Calculated properties

Formula  Space group  Case  Theory  Remark  Result  measured
Ge3S2I2  C2/m, monoclinic  2D form, 1L  HISS+SOC  -  calculated smallest direct gap 1.946 eV  -
NbCoCuIn(110) surface  F-43m, cubic  t_film = 10.8 Å  r2SCAN+rVV10  -  surface energy 2.13 J/m2  -
Mo4S5Te3  Pm, monoclinic  neutral Te_S (site 5 of 5), 24-atom host supercell, chemical potentials taken from the elemental phases  r2SCAN+D3(BJ)  -  formation energy 1.05 eV  -
Ta3TiC2Sn2  P3m1, trigonal  neutral Ta_i, 32-atom simulation cell  r2SCAN meta-GGA  -  density of states within about 0.4 eV of the Fermi level 0.482 states/eV per atom  -
SnClBr  Pnma, orthorhombic  neutral V_Sn, 24-atom simulation cell  DD-r2SCANH  -  calculated widest gap near the Fermi level 2.830 eV; calculated gap between filled and empty levels 2.830 eV  -
K2Al2SeS3  P1, triclinic  -  DFT-LDA  -  calculated band gap 2.89 eV  -
Sr2IrNiO6  I4/m, tetragonal  -  DFT (PBEsol)  -  volume 11.8 Å³/atom  -
LuCuSi  P63/mmc, hexagonal  -  PET-MAD-S 1.6 (machine-learned potential)  -  volume 17.4 Å³/atom  volume = 17.33 Å³/atom (diffraction)
YLuO3(10-11) surface  R-3, rhombohedral  t_film = 9.3 Å  DFT (PBEsol)  -  calculated band gap 2.90 eV  -
Ti3WAl2  P4/mmm, tetragonal  Cr_W, site fraction 1/4  optB88-vdW  doubtful: it includes the strain energy of another functional's geometry  substitution energy 0.21 eV  -
La2Pd2Au3  C2/m, monoclinic  -  r2SCAN+SOC  -  volume 21.6 Å³/atom  -
Cr2Pd2Ag3Au  Fmmm  -  r2SCAN meta-GGA  -  calculated band gap 0.00 eV  -
Ga2TeSe  -  neutral Ga_Te in a sheet, 32-atom simulation cell  HSE06 hybrid DFT  doubtful  electron affinity 4.66 eV  -
Sc3HfSn2C2  P3m1, trigonal  neutral V_C (next to 3 Hf and 3 Sc), 32-atom simulation cell  r2SCAN meta-GGA  -  mean outward shift of the defect site's first shell of neighbours 0.073 Å; largest shift of a host atom 0.079 Å  -
SrZn3(100) surface  C2/m, monoclinic  t_film = 15.2 Å  r2SCAN+rVV10  -  calculated band gap 0.00 eV  -
GaAlN2(100) surface  Pca21, orthorhombic  t_film = 10.9 Å  DFT (PBEsol)  -  surface energy 2.05 J/m2  -
Sn6InGe23C6  Cm, monoclinic  -  DFT (PBEsol)  -  density of states within about 0.4 eV of the Fermi level 0.147 states/eV per atom  -
KGaSb4  Pnma, orthorhombic  neutral V_K, 48-atom host supercell, chemical potentials taken from the elemental phases  r2SCAN meta-GGA  -  formation energy 2.27 eV  -
Ta2O5  Pmmn, orthorhombic  -  HSE06 hybrid DFT  -  calculated widest gap near the Fermi level 3.876 eV; calculated gap between filled and empty levels 3.876 eV  Ta2O5 (phase not stated): band gap = 4.0 eV (approximate)
Bi3InTe6  Cmc21, orthorhombic  -  HSE06 hybrid DFT  -  lattice constant a 12.50 Å; lattice constant b 15.62 Å; lattice constant c 7.376 Å; density 6.951 g/cm³; mean distance to the nearest neighbour 2.935 Å; shortest distance between two atoms 2.765 Å  -
montroydite (HgO)  Pnma  Au substituting for Hg, 1 in 16  HISS  -  calculated widest gap near the Fermi level 1.963 eV; calculated gap between filled and empty levels 1.963 eV; net spin moment of the cell 1 μB; largest spin moment on one atom 0.492 μB  undoped HgO (Pnma): band gap = 1.9 eV (powder)
Sc2AgGa2(100) surface  P4/mbm, tetragonal  t_film = 13.4 Å  DFT-LDA  -  calculated band gap 0.00 eV  -
Mg2Pd3Sn2  R3m, rhombohedral  -  r2SCAN meta-GGA  -  calculated band gap 0.00 eV  -
Co3NiB4  Pm, monoclinic  -  r2SCAN meta-GGA  -  mean distance from Co to its 7 nearest neighbours 2.103 Å; mean distance from Ni to its 7 nearest neighbours 2.130 Å  -
Hg5ZnSeTe5  P1, triclinic  Bi_Te (site 4 of 5), site fraction 1/15  DFT (PBEsol)  -  substitution energy 1.24 eV  -
TaNbWMo  Cmm2, orthorhombic  neutral Ta_W, 36-atom simulation cell  DFT (PBEsol)  doubtful  density of states within about 0.4 eV of the Fermi level 0.718 states/eV per atom  -
MgVO2  I41/amd, tetragonal  Sr_Mg, site fraction 1/8  r2SCAN meta-GGA  -  net spin moment of the cell 0.000 μB; largest spin moment on one atom 2.341 μB  -
AlB3As4  R3m, rhombohedral  Si_As (site 4 of 4), site fraction 1/16  DFT (PBEsol)  -  substitution energy 0.00 eV  -
Cu2HfS3(100) surface  P21/m, monoclinic  t_film = 12.1 Å  PET-MAD-S 1.6+D3(BJ) (machine-learned potential)  -  surface energy 0.54 J/m2  -
Ca2AlSi  -  (010)-oriented slab, ca. 11 Å thick, in the ordered crystal's own setting, outermost Ca sites occupied by Zr  r2SCAN meta-GGA  -  calculated band gap 0.00 eV  -
Y7In2Se3  C2/m  -  mBEEF  doubtful: it includes the strain energy of another functional's geometry  formation energy -1.05 eV/atom  -
ZrTeS4  -  Br substituting for S (next to 2 Te and 1 Zr) in a sheet, 1 in 48  HSE12s  -  net spin moment of the cell 1 μB; largest spin moment on one atom 0.236 μB  -